InAlN₂ [P3m1]; DFT (LDA); lowest optical phonon at the zone centre (negative if imaginary): 146.7 cm⁻¹
WMoS₄ [Pmma], on the lattice of WMoSe4; HSE06@PBE; computed smallest direct gap: 1.888 eV; vs experiment: unstrained Mo0.5W0.5S2 (alloy, 2H, P63/mmc): smallest direct gap = 1.94 eV (80 K, reflectance spectroscopy)
Ca₂ScVO₆ [I4/m], +1% biaxial strain in the (001) plane; DFT (LDA) (remark: doubtful); hole mass (harmonic mean over directions): 0.742 m_e
Zn₃Cu₅O₈ [P4mm]; r2SCAN+rVV10; largest spin moment on one atom: 0.211 μB
titanium(III) phosphate [Cmcm], +1% biaxial strain in the (010) plane; PET-OMAD-S (machine-learned potential); energy relative to the unstrained cell: 1.633 meV/atom; mean in-plane stress, positive in tension: 2.450 GPa
α-zirconium [P6₃/mmc], at 8 GPa; EAM (force field); volume: 22 Å³/atom; vs experiment: Zr (P63/mmc) at ambient pressure: volume = 23.28 Å³/atom (diffraction)
NbVCN [Pmm2]; DFT-PBE; volume: 10 Å³/atom
In₂GaAlO₆ [P-6m2], +2% biaxial strain in the (11-20) plane; DFT (LDA); energy relative to the unstrained cell: 8.259 meV/atom; mean in-plane stress, positive in tension: 5.973 GPa